{"compound": "monoclinic PbTeO3", "space_group": "P21/c, no. 14", "method": "r2SCAN meta-GGA", "density [g/cc]": 6.94, "energy relative to competing phases [meV per atom]": 35, "E_coh [eV atom⁻¹]": 3.90, "expt.": "PbTeO3 (triclinic, P-1): density = 7.356 g/cm³ (X-ray density)"}
{"compound": "cubic RbCaF3", "space_group": "Pm-3m, no. 221", "method": "r2SCAN+rVV10", "formation enthalpy [eV atom⁻¹]": -3.8}
{"compound": "monoclinic Na8Ir(HF2)F10", "space_group": "C2/m, no. 12", "method": "r2SCAN meta-GGA", "highest Γ-point phonon frequency without LO–TO splitting [cm^-1]": 1329, "frequency of the most intense IR-active mode [cm^-1]": 1024, "strength of the most intense infrared absorption line normalised to the summed strength of all lines [%]": 56, "integrated intensity of the strongest infrared band [km/mol per formula unit]": 5773, "total integrated infrared absorption intensity per unit volume [km/mol per Å³]": 36.38}
{"compound": "monoclinic SeO2", "space_group": "Cc, no. 9", "method": "r2SCAN meta-GGA", "volume [Å³/atom]": 16, "expt.": "SeO2 (P42/mbc): volume = 14.75 Å³/atom (286 K, diffraction)"}
{"compound": "tetragonal ThGeS", "space_group": "I4/mmm, no. 139", "method": "r2SCAN meta-GGA", "total magnetic moment per atom [μB per atom]": 0.0}
{"compound": "Cs2Cr2O7", "space_group": "Cm", "method": "HSE06 hybrid DFT", "calculated direct band gap [eV]": 4.09}
{"compound": "orthorhombic Na2BaUOS4", "space_group": "Imm2, no. 44", "method": "r2SCAN meta-GGA", "total magnetic moment per atom [μB per atom]": 0.0}
{"compound": "β′-MgAg", "method": "PBEsol with the coupling to phonons", "Sommerfeld constant γ [mJ/(mol K²)]": 1.63}
{"compound": "α-K2Te2", "method": "r2SCAN+rVV10 with independent particles and HSE06's gap", "independent-particle electronic dielectric constant": 4.65, "polarization anisotropy of the absorption onset [eV]": 0.85, "maximum theoretical power conversion efficiency (PCE) of a solar absorber layer 30 nm thick [%]": 1.0, "abs. coeff. (589 nm) [per μm]": 0.19}
{"compound": "hexagonal NaPF6", "space_group": "P6322, no. 182", "method": "r2SCAN+rVV10", "volume [Å³/atom]": 15, "expt.": "NaPF6 (Fm-3m): volume = 13.79 Å³/atom (diffraction)"}
{"compound": "cubic PbTeS3", "space_group": "P213, no. 198", "system": "temperature: 300", "method": "Boltzmann equation in PET-MAD, on a structure that the potential relaxed and DFT didn't", "MLIP-BTE ⟨κ_lat⟩ at 300 K [W/mK]": 0.53, "highest principal lattice thermal conductivity at 300 K from the Peierls–Boltzmann equation with a machine-learned force field [W/mK]": 0.53, "κL along the lowest-κ direction at 300 K (MLIP, BTE) [W/mK]": 0.53, "MLIP-based Boltzmann-transport lattice thermal conductivity anisotropy (highest/lowest direction) at 300 K": 1.00, "isotropic average of κl at 300 K in the absence of isotopic disorder (MLFF-based Boltzmann transport calculation) [W/mK]": 0.54, "mean relative phonon linewidth at 300 K (BTE, machine-learning potential) [%]": 4.4}
{"compound": "BaSbO2Cl", "space_group": "Cmcm", "method": "r2SCAN meta-GGA", "density [g/cc]": 5.15, "energy relative to competing phases [meV per atom]": -49, "E_coh [eV atom⁻¹]": 4.64}
{"compound": "Sc3AuBe3Si2", "space_group": "P-62m", "method": "r2SCAN meta-GGA", "density [g/cc]": 5.08, "energy relative to competing phases [meV per atom]": -7, "E_coh [eV atom⁻¹]": 4.66, "DOS at the Fermi level [per eV per atom]": 0.17}
{"compound": "rhombohedral InGeS", "space_group": "R-3m, no. 166", "method": "r2SCAN+rVV10, averaged at 300 K", "avg. mh* [mₑ]": 0.28}
{"compound": "AgAuF4", "space_group": "C2/m", "method": "r2SCAN+rVV10", "density [g/cc]": 7.16, "energy relative to competing phases [meV per atom]": 20, "E_coh [eV atom⁻¹]": 3.03}
{"compound": "sulvanite Cu3VS4", "space_group": "P-43m", "method": "r2SCAN+rVV10", "formation enthalpy [eV atom⁻¹]": -0.7}
{"compound": "orthorhombic Ba2CdP2", "space_group": "Ibam, no. 72", "system": "temperature: 300", "method": "Boltzmann equation in PET-MAD, on a structure that the potential relaxed and DFT didn't", "MLIP-BTE ⟨κ_lat⟩ at 300 K [W/mK]": 1.13, "highest principal lattice thermal conductivity at 300 K from the Peierls–Boltzmann equation with a machine-learned force field [W/mK]": 1.43, "κL along the lowest-κ direction at 300 K (MLIP, BTE) [W/mK]": 0.85, "MLIP-based Boltzmann-transport lattice thermal conductivity anisotropy (highest/lowest direction) at 300 K": 1.68, "isotropic average of κl at 300 K in the absence of isotopic disorder (MLFF-based Boltzmann transport calculation) [W/mK]": 1.13, "mean relative phonon linewidth at 300 K (BTE, machine-learning potential) [%]": 4.2}
{"compound": "monoclinic Rb3BN2", "space_group": "C2/c, no. 15", "system": "gap: HSE06, wavelength: 589, thickness: 500", "method": "r2SCAN with independent particles and HSE06's gap, where absorption reaches 1 per μm", "remark": "by direct transitions alone, 0.96 eV above the indirect gap", "threshold energy hν for an absorption coefficient of 1 per micron [eV]": 3.44}
{"compound": "Zn2TeSe", "space_group": "I-42d", "method": "r2SCAN+rVV10", "formation enthalpy [eV atom⁻¹]": -0.7}
{"compound": "GaSiS", "space_group": "R-3m", "method": "a calculation of effective masses (r2SCAN on HSE06's structure, without spin-orbit coupling)", "remark": "or more", "largest principal effective mass of holes [mₑ]": 50}
{"compound": "tetragonal La2O2Te", "space_group": "I4/mmm, no. 139", "system": "start: r²SCAN", "method": "GW (G₀W₀@r2SCAN)", "calculated energy gap [eV]": 3.4}
{"compound": "BaSrTi2O6", "space_group": "Cm", "method": "r2SCAN with spin-orbit coupling", "αR (CBM, r2SCAN) [eV Å]": 0.02, "ΔE_valley (VBM, r2SCAN) [meV]": 0.000}
{"compound": "orthorhombic KCuAl2Te4", "space_group": "Ama2, no. 40", "method": "r2SCAN+rVV10", "electron effective mass for density of states calculations [mₑ]": 0.90, "smallest principal value of the conduction-band effective mass tensor [mₑ]": 0.50, "heaviest principal electron mass [mₑ]": 1.59, "splitting between the lowest and next conduction bands at the conduction band minimum [eV]": 0.94, "hole density-of-states effective mass [mₑ]": 1.24, "hole effective mass in the lightest direction [mₑ]": 0.19}
{"compound": "hexagonal CsMgCl3", "space_group": "P63/mmc, no. 194", "method": "r2SCAN+rVV10", "total magnetic moment per atom [μB per atom]": 0.0}